According to the study of a defect (r2SCAN+rVV10, against HSE06's band edges, with one trapped carrier's self-interaction removed), a Sb-for-Te substitution in KNdTe$_2$ (R-3m, No. 166) has a defect formation enthalpy at mid-gap E$_F$ under the growth conditions most favourable to the defect of 0.91 eV.
According to HSE, LiCuMgCl$_4$ (Imma, No. 74) has a calculated minimum direct energy gap of 4.46 eV.
According to r²SCAN, Zr$_2$PbC MAX phase(0001) surface (remark: on the Zr side of (0001), nearest to Zr) has an activation barrier E$_a$ for dissociative adsorption of H$_2$(g) calculated with the r2SCAN functional of 0.11 eV, an energy of the H$_2$ dissociation transition state with the r2SCAN functional of 0.11 eV and a r2SCAN energy of H$_2$ fragments coadsorbed on neighboring sites of -2.53 eV.
At the r²SCAN level, Mg$_2$AlTaO$_6$ (R3, No. 146) shows a formation energy per atom of -3.12 eV/atom.
According to r²SCAN, La$_2$Rh$_3$Ga (R-3m, No. 166) has a net spin moment of 0.00 Bohr magnetons per atom.
According to PySCF (PBE0-D3 in an embedded cluster), PH$_3$ on the Zn site of Zn-doped MgO(001) at an applied strain of +1% has a binding energy of 0.260 eV.
At the GGA-PBEsol level, anion-initiated AlGaP$_2$ on GaP under +1.4% strain shows a barrier strain magnitude of 1.10 %.
At the r²SCAN level, a neutral O vacancy in LiBiO$_3$ (R3c, No. 161) shows a total magnetic moment change ΔM upon vacancy formation of 0.00 μB.
At the r2SCAN+rVV10 level, YZnAsO (P4/nmm, No. 129) shows a net spin moment of 0.00 Bohr magnetons per atom.
According to r²SCAN, MgCu2-type BaPt$_2$ has a formation energy per atom of -0.87 eV/atom.
According to a calculation of Ce³⁺'s light (PBEsol ΔSCF and a learned potential's force constants), Sr$_2$AlH$_4$I$_3$ (P2$_1$, No. 4) has a Ce³⁺ emission bandwidth at room temperature (each of the two bands) of 340 meV.
According to r2SCAN+rVV10, NaLaTe$_2$ (I4$_1$/amd, No. 141) has a mass density of 5.07 g cm⁻³ and a cohesive energy of the solid of 4.21 eV/atom.
At the r2SCAN+rVV10 level, CsInZr$_2$O$_6$(001) surface (P-1, No. 2) shows a VBM depth below vacuum of 4.30 eV.
At the r²SCAN level, Sr$_3$AlP$_3$ (Cmce, No. 64) shows a formation energy per atom of -1.26 eV/atom.
According to r²SCAN, Li$_2$ThN$_2$(0001) surface (P-3m1, No. 164) has a surface energy of 0.80 J/m².
According to r²SCAN, KPb$_4$LaF$_{12}$ (Cmmm, No. 65) has a mass density of 6.62 g cm⁻³ and a cohesive energy of the solid of 4.52 eV/atom.
At the r²SCAN level, Ta$_3$MoC$_4$ (Pm-3m, No. 221) shows a net spin moment of 0.00 Bohr magnetons per atom.
At the GGA-PBE level, LaZrOs$_4$ (P-3m1, No. 164) shows a formation energy per atom of -0.19 eV/atom.
According to r²SCAN, LaRuSi$_3$(110) surface (I4mm, No. 107) has an electron work function of 4.19 eV.
At the r²SCAN level, TlNi4Nd (F-43m) shows a formation energy per atom of -0.18 eV/atom.
At the PBEsol Born-Oppenheimer dynamics with relativistic knock-on kinematics level, Tl displaced from its lattice site in InP at −0.2% strain shows a threshold electron energy for displacement of 498 keV.
Measurements on ThOSe (P4/nmm) find a band gap of 1.65 eV (single crystal, single-crystal optical absorption). According to HSE, ThOSe (P4/nmm) has a calculated minimum direct energy gap of 1.61 eV.
According to HSE, ErLuCl$_6$ (Amm2, No. 38) (remark: 4f levels left out) has a calculated electronic band gap of 4.92 eV.
According to r2SCAN+rVV10, ThNI (R-3m, No. 166) has a mass density of 7.85 g cm⁻³ and a cohesive energy of the solid of 6.16 eV/atom.
According to DD-RSH-CAM with spin-orbit coupling, ZrPtGe (F-43m, No. 216) has a calculated electronic band gap of 1.26 eV.
According to r2SCAN+rVV10, K4AgBr5 (R-3m) has a formation energy per atom of -1.65 eV/atom.
According to GGA-PBEsol, the cation-first junction between AlSb and underlying GaSb held at +0.9% strain has a barrier strain magnitude of 0.146 %.
In the lab, LiMgN (antifluorite type) shows a density of 2.41 g/cm³. According to r²SCAN, orthorhombic LiMgN has a mass density of 2.43 g cm⁻³, an energy above the convex hull of competing phases of -63 meV/atom and a cohesive energy of the solid of 3.47 eV/atom.
According to r²SCAN, NaHf$_4$Ru$_3$Au$_2$ (P4/mmm, No. 123) has a net spin moment of 0.00 Bohr magnetons per atom.
At the GGA-PBE level, BaLa$_5$Sb$_3$(001) surface (I4/mmm, No. 139) shows a surface energy of 0.21 J/m².
According to r²SCAN, PtSi39 (I-4) (no spin) has a mass density of 2.66 g cm⁻³ and a cohesive energy of the solid of 4.69 eV/atom.
At the drift-diffusion with HSE06 capture coefficients and PBE+U band edges corrected to HSE06 level, the Hg center in a 800 nm layer of Ga$_{21}$In$_{15}$N$_{36}$ doped at 4·10¹⁷ cm⁻³ shows an open circuit voltage (Voc) of 1.49 V.